Calculated properties

Calculations on a neutral missing Ag atom (VAg) (next to 9 Ag and 3 Cu) in Ag8Cu (P-31m) (27-atom cell, Cu-rich) with PET-OMAD-S (machine-learned potential) yield a ΔE_f of 1.1 eV.
With optPBE-vdW, we obtain for Ca3Ni2Zn2Sb4 (P-3m1) an electronic DOS in a window of about ±0.4 eV centered on the Fermi energy of 0.552 states/eV per atom.
With r2SCAN meta-GGA, we obtain for neutral O at an interstitial site (O_{i}) in Hf4GaSnN2 (P-6m2) (32-atom cell) an electronic DOS in a window of about ±0.4 eV centered on the Fermi energy of 0.325 states/eV per atom.
With r2SCAN meta-GGA, we obtain for a neutral missing Nb atom (VNb) (next to 3 Nb and 5 Ta) in Ta6Nb5 (C2/m) (33-atom cell) an electronic DOS in a window of about ±0.4 eV centered on the Fermi energy of 1.257 states/eV per atom.
Calculations on a Sc dopant on an Al site (ScAl) (12-fold site) in epsilon-Fe5Al8 (1 in 16) with r2SCAN meta-GGA yield an electronic DOS in a window of about ±0.4 eV centered on the Fermi energy of 0.450 states/eV per atom, a spin polarisation in the vicinity of the Fermi level of -41.69 %, a cell spin magnetic moment of 16.95 Bohr magnetons and a largest on-site spin moment of 2.249 Bohr magnetons.
With B1WC, we obtain for Li on a lattice site (LiC) in 3R graphite (carbon) (1 in 64) (remark: doubtful: the cell's symmetry or starting geometry may have kept it from a lower structure) a cell spin magnetic moment of 3 Bohr magnetons and a largest on-site spin moment of 0.454 Bohr magnetons.
With DFT (PBEsol), we obtain for Nb2W2Mo(010) (Fmm2) (9.0 Å film) a surface energy σ of 3.0 J/m².
With HSE06 hybrid DFT, we obtain for ZnInGa(001) (C2/m) (11.9 Å film) a workfunction of 4.0 eV.
With r2SCAN meta-GGA, we obtain for Nb6TaMo4Ti (Immm) an E_form of -0.1 eV/atom.
Calculations on TiVO4(010) (P21/m) (11.0 Å film) with mBEEF yield a calculated electronic band gap of 0.5 eV.
Calculations on IrCo(10-11) (P-3m1) (6.6 Å film) with HISS yield a calculated electronic band gap of 0.0 eV.
With r2SCAN meta-GGA, we obtain for Cu3Au-type SnNi3 a cell volume per atom of 13 Å^3/atom. As measured, it has a volume of 13.03 Å³/atom (diffraction).
With DFT (PBEsol), we obtain for Y2NO (R-3m) an electronic DOS in a window of about ±0.2 eV centered on the Fermi energy of 0.241 states/eV per atom, a ⟨v_F⟩ of 7.990 10⁵ m/s, a G_VRH of 112.9 GPa, a Hill Young's modulus E_H of 276.4 GPa, an elastic stiffness c11 of 319.4 GPa and an elastic stiffness c12 of 86.95 GPa.
With r2SCAN+D3(BJ)-ATM, we obtain for a neutral native Ti interstitial (Ti_{i}) in Ti6Sn2O (Fm-3m) (36-atom cell, from the pure elements) a ΔE_f of 4.1 eV.
Calculations on La4Fe4Si5Ge3 (Cm) with SevenNet-0 (machine-learned potential) yield a cell volume per atom of 18 Å^3/atom.
With PET-OMat-S+D3(BJ) (machine-learned potential), we obtain for InSiS3 (C2/m) a G_VRH of 20.87 GPa, a Hill Young's modulus E_H of 51.95 GPa and a Poisson's ratio (Voigt–Reuss–Hill average) of 0.244.